PBEsol gives Mn2Ge (space group P63/mmc) a cell length a of 4.110 Å and a c of 4.976 Å. r2SCAN predicts that a Sb-for-Ge substitution in Ni5Ge3 (space group P6_3/mcm) (substitution level 1/12) has a cell length a of 6.896 Å, a c of 4.867 Å, a ⟨dNN⟩ (dopant site, 9-fold coordination) of 2.550 Å and a volumetric strain based on volume per atom of 2.316 %. As measured, In2PdCa (Cmcm) has a = 4.444, b = 10.38, c = 7.813 Å (single crystal, single-crystal X-ray diffraction, on the paper's own axes). r2SCAN predicts that In2PdCa (space group Cmcm) has a cell length a of 4.476 Å, a b lattice parameter of 10.42 Å, a c of 7.800 Å, a calculated density of 6.870 g cm⁻³, an average nearest-neighbor distance of 2.810 Å and a shortest interatomic distance d_min of 2.767 Å. PBEsol gives a (100) slab of PbAu2Y2 (≈8-Å-thick layer) a cell length a of 7.338 Å, a b lattice parameter of 7.947 Å, an average nearest-neighbor distance of 2.931 Å and a separation of the outermost nuclei along the surface normal of 6.224 Å. r2SCAN predicts that a Fe-for-In substitution (site 6 of 7) in In7P5Sb2 (space group Cm) (substitution level 1/21) has a cell length a of 7.379 Å, a b lattice parameter of 4.262 Å, a c of 24.89 Å, a ⟨dNN⟩ (dopant site, 4-fold coordination) of 2.479 Å and a volumetric strain based on volume per atom of -1.766 %. r2SCAN predicts that Cu3Co2 (space group C2/m) has a cell length a of 4.346 Å, a b lattice parameter of 12.62 Å, a c of 2.482 Å, a calculated density of 9.166 g cm⁻³, an average nearest-neighbor distance of 2.460 Å and an average distance from Co to its 12 nearest neighbors of 2.501 Å. r2SCAN+D3(BJ) predicts that α-BiI (space group C2/m) has a cell length a of 14.69 Å, a b lattice parameter of 4.377 Å, a c of 20.28 Å and a β (conventional cell) of 93.31 °. r2SCAN+D3(BJ) gives Ag substituting for Cu in CuC4NH3I (space group P-1) (1 in 4) a cell length a of 4.331 Å, a b lattice parameter of 7.507 Å, a c of 9.040 Å, a mean shortest interatomic distance from the doping site of 2.274 Å and a volumetric strain based on volume per atom of 3.152 %. r2SCAN gives LaAcRb2Se4 (space group P2/m) a cell length a of 7.858 Å, a b lattice parameter of 4.536 Å and a c of 8.385 Å. r2SCAN+D3(BJ) predicts that a Te-for-S substitution (site 2 of 5) in Sn2ZrS5Se (space group Cm) (substitution level 1/15) has a cell length a of 13.76 Å, a b lattice parameter of 3.706 Å, a c of 8.919 Å, a ⟨dNN⟩ (dopant site, 3-fold coordination) of 2.859 Å and a volumetric strain based on volume per atom of 2.700 %. r2SCAN predicts that a Li-for-Si substitution in Mn5Si3-type Zr5Si3 (space group P6_3/mcm) (substitution level 1/12) has a cell length a of 8.000 Å, a c of 5.593 Å, a ⟨dNN⟩ (dopant site, 11-fold coordination) of 2.953 Å and a volumetric strain based on volume per atom of 0.453 %. r2SCAN gives Se substituting for Br in a sheet of LaBr2 (1 in 24) (remark: doubtful: the cells may differ in a second way, such as a distortion that only some of them made, so their differences needn't come from the stated change) a cell length a of 4.156 Å, a separation of the outermost nuclei along the surface normal of 3.855 Å, a ⟨dNN⟩ (dopant site, 3-fold coordination) of 2.876 Å and a relative change in area per atom of 1.083 %. r2SCAN gives Cd6SSe4Te (space group P1) a cell length a of 6.162 Å, a b lattice parameter of 7.538 Å and a c of 8.713 Å. r2SCAN gives TiHfGe2O8 (space group Imm2) a cell length a of 6.394 Å, a b lattice parameter of 6.499 Å and a c of 6.025 Å. r2SCAN predicts that Sn2FeNb6 (space group P31m) has a cell length a of 7.448 Å and a c of 3.408 Å. r2SCAN gives AlLa (space group Cmcm) a cell length a of 9.481 Å, a b lattice parameter of 7.791 Å and a c of 5.751 Å. r2SCAN predicts that a Li-for-Ti substitution in C54 titanium disilicide (8.33% Li substitution) has a cell length a of 4.764 Å, a b lattice parameter of 8.231 Å, a c of 8.556 Å, a ⟨dNN⟩ (dopant site, 10-fold coordination) of 2.697 Å and a volumetric strain based on volume per atom of 0.113 %. r2SCAN predicts that a Fe-for-Tc substitution in TcCa2LiH6 (space group Fm-3m) (substitution level 1/4) has a cell length a of 7.259 Å, a ⟨dNN⟩ (dopant site, 6-fold coordination) of 1.682 Å and a volumetric strain based on volume per atom of -1.610 %. r2SCAN predicts that Sn3PbSi2 (space group I-4m2) has a cell length a of 4.398 Å, a c of 18.97 Å, a calculated density of 5.608 g cm⁻³, an average nearest-neighbor distance of 2.674 Å and an average distance from Pb to its 4 nearest neighbors of 2.852 Å. PBEsol predicts that a Cu-for-Ni substitution (next to 4 Mn, 4 Ni and 4 Pt) in Ni6Pt3FeMn2 (space group P4/mmm) (substitution level 1/24) has a cell length a of 3.700 Å, a c of 10.65 Å, a ⟨dNN⟩ (dopant site, 12-fold coordination) of 2.600 Å and a volumetric strain based on volume per atom of 0.187 %. r2SCAN predicts that a Rh-for-Cu substitution in delafossite CuScO2 (space group R-3m) (substitution level 1/13) has a cell length a of 3.207 Å, a c of 17.12 Å, a ⟨dNN⟩ (dopant site, 2-fold coordination) of 2.019 Å and a volumetric strain based on volume per atom of 0.017 %. r2SCAN gives AlGa3P3Sb (space group Pmm2) a cell length a of 3.980 Å, a b lattice parameter of 3.984 Å and a c of 11.24 Å. r2SCAN gives a Zn-for-In substitution in GaIn2AsSb2 (space group I-4m2) (substitution level 1/10) a cell length a of 4.387 Å, a c of 18.83 Å, a ⟨dNN⟩ (dopant site, 4-fold coordination) of 2.566 Å and a volumetric strain based on volume per atom of -2.176 %. r2SCAN gives Ca2Pd2In3 (space group C2/m) a cell length a of 10.44 Å, a b lattice parameter of 4.465 Å, a c of 7.538 Å, a calculated density of 6.595 g cm⁻³, an average nearest-neighbor distance of 2.804 Å and a β (conventional cell) of 114.1 °. r2SCAN predicts that Ta2NbSbO10 (space group Cm) has a cell length a of 7.714 Å, a b lattice parameter of 7.676 Å, a c of 6.830 Å and a β (conventional cell) of 107.4 °. r2SCAN gives a Ge-for-As substitution in Ba4As (space group Pm-3m) (25% Ge substitution) a cell length a of 6.579 Å, a ⟨dNN⟩ (dopant site, 6-fold coordination) of 3.304 Å and a volumetric strain based on volume per atom of 0.665 %. r2SCAN predicts that Ga4Rh5Mo (space group P4/mmm) has a cell length a of 2.900 Å, a c of 16.30 Å, a calculated density of 10.77 g cm⁻³, an average nearest-neighbor distance of 2.600 Å and a shortest interatomic distance d_min of 2.582 Å. r2SCAN predicts that TiBaN2 (space group P4/nmm) has a cell length a of 3.985 Å and a c of 8.041 Å. r2SCAN predicts that a Ti-for-Fe substitution (12-fold site) in ε-Al8Fe5 (substitution level 1/10) has a cell length a of 8.905 Å, a ⟨dNN⟩ (dopant site, 12-fold coordination) of 2.730 Å and a volumetric strain based on volume per atom of 4.381 %. r2SCAN predicts that In substituting for Si in Sc2Co3Si (space group P63/mmc) (1 in 6) has a cell length a of 5.006 Å, a c of 7.509 Å, a ⟨dNN⟩ (dopant site, 6-fold coordination) of 2.539 Å and a volumetric strain based on volume per atom of 2.209 %. r2SCAN predicts that Y6C2N (space group C2/m) has a cell length a of 15.88 Å, a b lattice parameter of 3.586 Å, a c of 7.316 Å, a calculated density of 4.720 g cm⁻³, an average nearest-neighbor distance of 2.451 Å and a β (conventional cell) of 105.1 °. r2SCAN+D3(BJ) predicts that La substituting for Hf (next to 3 S and 3 Se) in Hf4S4SeTe3 (space group P3m1) (1 in 12) has a cell length a of 3.798 Å, a c of 24.84 Å, a ⟨dNN⟩ (dopant site, 6-fold coordination) of 2.921 Å and a volumetric strain based on volume per atom of 0.932 %.